First-principles data

| formula | space group | system | theory | remark | result | experimental value |
|---|---|---|---|---|---|---|
| YErV2O8 | I-4 | +3% biaxial strain in the (001) plane, other dimensions held | MACE-MPA-0+D3(BJ) (machine-learned potential) | - | elastic strain energy 22.98 meV/atom; average in-plane stress (σxx + σyy)/2 (tensile > 0) 9.538 GPa | - |
| orthorhombic MgSiN2 | - | - | HSE03 | - | calculated energy band gap 5.3 eV | band gap 5.6 eV (wurtzite-type superstructure, orthorhombic, powder, X-ray absorption and emission spectroscopy) |
| ordered TiTa0.5Nb0.5N2 | #10 | at 8 GPa | MS2 | - | DOS near EF (about ±0.2 eV) 0.414 states/eV per atom | - |
| CdPbO2 | #99 | at 3 GPa | rev-vdW-DF2 | - | ΔV/V -8.308 % | - |
| Cs2FeS2 | #72 | - | PET-OMat-S (machine-learned potential) | - | modulus of rigidity (Hill average) 8.11 GPa; Hill-averaged Young's modulus 21.06 GPa; Poisson's ratio (Voigt–Reuss–Hill average) 0.298; longitudinal wave velocity of the polycrystalline aggregate 2.692 km s⁻¹; transverse acoustic velocity vT in polycrystalline form 1.443 km s⁻¹; θD from elastic constants 149.8 K | - |
| Ga5AlP6 | #21 | -1.2% biaxial strain in the (001) plane | PBEsol+D3(BJ) | - | mean atomic volume 20 Å^3/atom | - |
| SiGe | Ama2 | - | DFT-r2SCAN | - | lattice parameter along the a axis 3.924 angstrom; b lattice parameter 11.09 angstrom; cell length c 7.845 angstrom; mass per unit volume 3.919 g/cm³; average nearest-neighbor distance 2.378 angstrom; minimum distance from Si to its nearest neighbors 2.365 angstrom | - |
| Y4FeGa12 | #229 | - | DFT-PBE | - | mean atomic volume 19 Å^3/atom | volume 18.48 Å³/atom (298 K, diffraction) |
| WCr3N4 | #187 | -1.6% biaxial strain in the (11-20) plane | DFT-PBEsol | doubtful | DOS near EF (about ±0.2 eV) 0.649 states/eV per atom | - |
| Co2FeAl | Fm-3m | - | LAK | - | net spin moment 1.3 Bohr magnetons per atom | saturation moment per atom 1.24 μB (Heusler) |
| ordered InSe0.5S0.5 | #164 | - | GW (G₀W₀@PBE) | - | calculated energy band gap 1.2 eV | - |
| Cd3PBi | Cmme | - | DFT-PBE | doubtful | DOS near EF (about ±0.2 eV) 0.329 states/eV per atom | - |